Computed values

In experiments on unstrained NbPO5 (P4/n), the volume is 11.97 Å³/atom (298 K, diffraction).
Task: estimate the r2SCAN+D3(BJ)-ATM result for tetragonal NbPO5 (P4/nmm, no. 129) ((100) biaxial strain, ε = +1.6%).
Answer: volume 12.4 Å³ per atom

Task: estimate the PBEsol result for Ti4Zn3Hg (I4/mmm).
Answer: volume 15.7 Å³ per atom

Q: What does HISS+SOC give for rhombohedral BaPdAgCd (R3m, no. 160)?
A: The volume is 27.6 Å³ per atom.

Q: What does vdW-DF3-opt2 give for trigonal TiMoSSe3 (P3m1, no. 156) ((0001) biaxial strain, ε = -0.8%)?
A: The volume is 20.1 Å³ per atom.